Computed values

compound & space group & system & experiment & theory & remark & result \\
\hline
Zr$_{2}$VC$_{3}$ & #164 & - & - & PBEsol & - & intrinsic resistivity at 300 K 63 micro-ohm cm \\
Cs2OsO2F4 & C2/m & +2.4% uniaxial strain along [001], other dimensions held & - & r²SCAN & - & elastic strain energy 0.982 meV atom⁻¹; uniaxial normal stress (compression negative) 0.663 GPa \\
wurtzite InP & #186 & (10$\bar{1}$0) plane strained biaxially by -1.5% & - & r²SCAN & - & elastic strain energy 4.819 meV atom⁻¹; average in-plane stress (σ$_{xx}$ + σ$_{yy}$)/2 (tensile > 0) -2.017 GPa \\
HfPtPdCu & #119 & - & - & AM05 & - & V/N 15 Å³ per atom \\
Pd$_{2}$Ag$_{2}$Al & #139 & [100]–[001] shear strain: +4.5% & - & PBEsol & - & minimum optical phonon frequency ω$_{min}$ at the Γ point (imaginary modes negative) 81.09 1/cm \\
h-MgO & P63/mmc & - & MgO (Fm-3m): volume = 9.33 Å³/atom (298 K, diffraction) & HSE06 & - & V/N 11 Å³ per atom \\
L11 PtCu & R-3m & - & - & AM05 & - & ρλ figure of merit for basal-plane transport 6.708 10⁻¹⁶ Ω m²; ρ$_{0λ}$ along c 14.76 10⁻¹⁶ Ω m² \\
ZrTiAs$_{2}$ & #186 & - & - & AM05 & - & theoretical VBM–CBM gap 0.0 eV \\
TaNbW$_{2}$Mo$_{8}$ & #2 & (100) plane strained biaxially by +2.4% & - & MACE-MPA-0 (machine-learned potential) & - & V/N 17 Å³ per atom \\
LaAgCdAs$_{2}$ & #156 & - & - & r²SCAN & - & hole conductivity effective mass (directional harmonic mean) 0.203 mₑ \\
H1 K2 Rb1 Te1 & P4/mmm, tetragonal & - & - & PBEsol & - & V/N 31 Å³ per atom \\
CaNiRuSi$_{2}$ & #119 & - & - & MACE-MPA-0 (machine-learned potential) & without LO-TO splitting & highest phonon wavenumber at q = 0 (without LO–TO splitting) 326 1/cm \\